formula  symmetry  system  measured  functional  remark  result
SrLi6Zn4  P-6m2  on the lattice of SrMg6Zn4  -  HISS  -  calculated band-gap energy 0.0 eV
ZrCr2AlC2  P63/mmc, #194  -  -  r2SCAN meta-GGA  -  average DOS within approximately ±0.4 eV of the Fermi level 0.415 states/eV per atom; degree of spin polarisation around EF 43.25 %; polycrystalline shear modulus in the Voigt-Reuss-Hill approximation 102.4 GPa; E_VRH 250.8 GPa; c11 305.9 GPa; c12 92.35 GPa
V2CrRh9  P4/mmm, #123  cell parameters taken from V2CrCo9  -  GGA-PBEsol  -  bulk modulus 805 GPa
Co3Pd2Ni3  P3m1  -  -  EAM (force field)  -  lowest optical phonon frequency at Γ (imaginary shown as negative) 41.29 cm⁻¹
Xe  Im-3m, #229  at a pressure of 2 GPa  Xe (solid, Fm-3m) at ambient pressure: band gap 9.33 eV  HSE06+D3  -  calculated minimum vertical band gap 7.513 eV
Mg7S5Se2  R-3m, #166  -  -  GGA-PBEsol  -  directionally averaged hole effective mass (harmonic mean) 0.520 m0
Ru2PdNiSiGe3  P1  P1 order with 17% unlike pairs  -  PET-OMat-S (machine-learned potential)  doubtful: a label or description may not fit the structure that was computed  energy difference ΔE with respect to the Cm ordered configuration -7.051 meV per atom
Ga4SbAs3  Cm, #8  uniaxial strain ε = +3% along [001]  -  DFT-LDA  -  E_strain 7.009 meV per atom; uniaxial stress (+ tensile, − compressive) 3.130 GPa
Sc4P3S  Cmmm, #65  (100) in-plane biaxial strain of +1.6%, no out-of-plane cell relaxation  -  GGA-PBEsol  -  average DOS within approximately ±0.2 eV of the Fermi level 0.222 states/eV per atom; E_strain 6.789 meV per atom; average in-plane normal stress (+ tensile, − compressive) 3.800 GPa
Mg2Pb2SbPAs2  P1  -  -  r2SCAN-L  doubtful: it includes the strain energy of another functional's geometry  E_form -0.2 eV atom⁻¹
PbHg3Se3Te  Pmm2, #25  -  -  r2SCANh  -  calculated minimum vertical band gap 1.518 eV
BeAg2GeSe4  Aem2, #39  -  -  GGA-PBEsol  -  E_form -0.2 eV atom⁻¹
Sc2Au2Zn3  C2/m, #12  (100) biaxial strain, ε = +1.2%  -  GGA-PBEsol  -  atomic volume 17 A^3/atom
MgAu2F12  P-4m2, #115  at a pressure of 1 GPa  -  r2SCAN+D3(BJ)  -  volume change -3.517 %
TiCr2S6  C2/m  -0.75% uniaxial strain along [010]  -  r2SCAN+rVV10  -  average DOS within approximately ±0.2 eV of the Fermi level 0.390 states/eV per atom; degree of spin polarisation around EF 53.43 %; largest on-site spin moment 2.523 μB; E_strain 0.357 meV per atom; uniaxial stress (+ tensile, − compressive) -0.865 GPa
TaAg  P4/mmm  -  -  HSE06 hybrid DFT  -  atomic volume 17 A^3/atom
Cd3ZnSeTe3  P3m1, #156  -  -  mBJ  -  photon energy at which the absorption coefficient reaches 10 μm⁻¹ 3.016 eV; reflectance at 589 nm 21.78 %; index of refraction at 589 nm 2.745; extinction coefficient κ (λ = 589 nm) 0.108; index of refraction at 193 nm 1.708; extinction coefficient κ (λ = 193 nm) 2.091
Pb6CdSTe6  R3m, #160  (0001) in-plane biaxial strain of +1%, no out-of-plane cell relaxation  -  r2SCAN meta-GGA  -  calculated minimum vertical band gap 0.950 eV
Y6Ga2O  Fm-3m, #225  -  -  GGA-PBEsol  -  average DOS within approximately ±0.2 eV of the Fermi level 0.790 states/eV per atom; polycrystalline shear modulus in the Voigt-Reuss-Hill approximation 37.28 GPa; E_VRH 94.56 GPa; c11 114.7 GPa; c12 44.70 GPa; c44 38.89 GPa
Na2TlSbO4  I-42m, #121  -  -  DSH  -  calculated band-gap energy 4.8 eV
As2SeS2O2  C2/c, #15  -  -  rev-vdW-DF2  -  E_form -0.4 eV atom⁻¹
Ru2Ni6Si3Ge  Pm, #6  -  -  PET-MAD-S 1.6 (machine-learned potential)  -  atomic volume 12 A^3/atom
Cs4CdZnSi2  C2/m  -  -  r2SCAN meta-GGA  -  volumetric mass density 4.001 g cm⁻³; average distance from each atom to its closest neighbor 3.126 Å; lattice parameter a 8.111 Å; unit cell dimension b 11.65 Å; c-axis lattice parameter 6.725 Å; angle between the a and c axes of the conventional cell 90.42 °
Sr3Sc2O6  I4/mmm, #139  -  -  HSE06 hybrid DFT  -  calculated minimum vertical band gap 4.034 eV
SrPb4Se4S  Immm  -3% biaxial strain in the (100) plane  -  AM05  -  calculated minimum vertical band gap 0.721 eV
C8H8ClNO6  P-1  at 2 GPa  C8H8ClNO6 (P-1) at ambient pressure: volume 10.37 Å³/atom (223 K, diffraction)  PET-MAD-S 1.6+D3(BJ) (machine-learned potential)  -  atomic volume 9 A^3/atom
Mn3Ni2  P4/mmm  -  -  BEEF-vdW  doubtful  average DOS within approximately ±0.2 eV of the Fermi level 0.793 states/eV per atom; degree of spin polarisation around EF -18.90 %; largest on-site spin moment 3.486 μB
W2MoSe4Te2  P3m1  +1.5% biaxial strain in the (0001) plane  -  rev-vdW-DF2  -  E_strain 5.805 meV per atom; average in-plane normal stress (+ tensile, − compressive) 2.735 GPa
NpSn3  P4/mmm, #123  (100) biaxial strain, ε = +1.5%  -  PBEsol+SOC  -  total magnetic moment per atom 0.0 Bohr magnetons per atom
B2 BaS  -  -  BaS (NaCl type, Fm-3m): smallest direct gap 3.94 eV (single crystal, 2 K, direct gap at X point)  GLLB-SC  -  calculated minimum vertical band gap 3.620 eV
ScGaAl2O6  P-3m1, #164  uniaxial strain ε = -3% along [0001]  -  PBE0  -  calculated band-gap energy 5.9 eV
SrPtGa2Pb  I4mm  at 10 GPa  -  r2SCAN meta-GGA  -  atomic volume 21 A^3/atom